{"formula": "hexagonal diamond silicon", "xc": "GFN1-xTB (tight binding)", "longitudinal sound velocity v_l (polycrystalline) [km s⁻¹]": 8.211, "shear sound speed (polycrystalline) [km s⁻¹]": 4.603, "Debye temperature derived from elastic moduli [K]": 544.1, "experimental value": "Si (Fd-3m): longitudinal speed of sound 9.05 km/s, transverse speed of sound 5.35 km/s (298 K, isotropic average from elastic moduli), Debye temperature 645 K (single crystal, 280 K)"}
{"formula": "GaIn2P3", "sg": "No. 9", "xc": "DFT-PBE", "longitudinal sound velocity v_l (polycrystalline) [km s⁻¹]": 4.998, "shear sound speed (polycrystalline) [km s⁻¹]": 2.830, "Debye temperature derived from elastic moduli [K]": 320.9}
{"formula": "HfNF", "sg": "F-43m", "xc": "PET-MAD-S 1.6 (machine-learned potential)", "longitudinal sound velocity v_l (polycrystalline) [km s⁻¹]": 5.631, "shear sound speed (polycrystalline) [km s⁻¹]": 2.693, "Debye temperature derived from elastic moduli [K]": 401.9}
{"formula": "CsCl-type cobalt aluminide", "xc": "SevenNet-0 (machine-learned potential)", "longitudinal sound velocity v_l (polycrystalline) [km s⁻¹]": 6.911, "shear sound speed (polycrystalline) [km s⁻¹]": 3.495, "Debye temperature derived from elastic moduli [K]": 514.8, "experimental value": "Debye temperature 630 K (calorimetric, adiabatic low-temperature calorimetry)"}
{"formula": "ZrAg", "sg": "R-3m", "xc": "DFT-PBEsol", "longitudinal sound velocity v_l (polycrystalline) [km s⁻¹]": 3.951, "shear sound speed (polycrystalline) [km s⁻¹]": 1.615, "Debye temperature derived from elastic moduli [K]": 203.3}
{"formula": "BaSrTiNbO6", "sg": "F-43m", "xc": "SevenNet-0 (machine-learned potential)", "longitudinal sound velocity v_l (polycrystalline) [km s⁻¹]": 6.791, "shear sound speed (polycrystalline) [km s⁻¹]": 3.737, "Debye temperature derived from elastic moduli [K]": 522.5}
{"formula": "Nb2Cd3P4", "sg": "P-43m", "xc": "MACE-MPA-0 (machine-learned potential)", "longitudinal sound velocity v_l (polycrystalline) [km s⁻¹]": 4.651, "shear sound speed (polycrystalline) [km s⁻¹]": 2.107, "Debye temperature derived from elastic moduli [K]": 249.9}
{"formula": "PdTe2", "sg": "Pa-3", "xc": "DFT-PBEsol", "longitudinal sound velocity v_l (polycrystalline) [km s⁻¹]": 3.920, "shear sound speed (polycrystalline) [km s⁻¹]": 1.863, "Debye temperature derived from elastic moduli [K]": 217.3, "experimental value": "PdTe2 (trigonal CdI2 type, P-3m1): Debye temperature 202 K (single crystal, calorimetric, thermal relaxation calorimetry)"}